* rhombohedral In₂Ga₃P₅ (#160): AM05 calculated smallest direct gap 0.846 eV; vs experiment: Ga0.6In0.4P (alloy, F-43m): band gap = 1.85 eV (approximate, 30-35 nm film made by In ion implantation into GaP(111) and annealing)
* rhombohedral sodium yttrium fluoride (#166), under 7.5 GPa pressure: GGA-PBEsol calculated smallest direct gap 7.284 eV
* monoclinic SnGeSi₁₀ (#8): GFN1-xTB (tight binding) calculated smallest direct gap 0.418 eV
* Heusler TiFe2Sn (Fm-3m), -2.4% biaxial strain in the (001) plane, other dimensions held: rSCAN calculated smallest direct gap 0.320 eV
* ferroelectric lithium tantalate (#161), +1% uniaxial deformation along [112̄0], cell otherwise fixed: DFT-LDA calculated smallest direct gap 3.679 eV; vs experiment: unstrained LiTaO3 (R3c): smallest direct gap = 4.9 eV (298 K)
* h-boron nitride: HSE06@PBE calculated smallest direct gap 4.841 eV; vs experiment: BN (hexagonal (layered), P63/mmc): smallest direct gap = 6.42 eV (film, 300 K, photocurrent excitation spectroscopy)
* orthorhombic tungsten trioxide (#63): mBJ calculated smallest direct gap 2.321 eV; vs experiment: WO3 (P21/c): smallest direct gap = 3.5 eV (direct optical gap, photoelectrochemical)
* trigonal GaAl₃P₂As₂ (#156): GW (G0W0 from PBEsol) calculated smallest direct gap 2.131 eV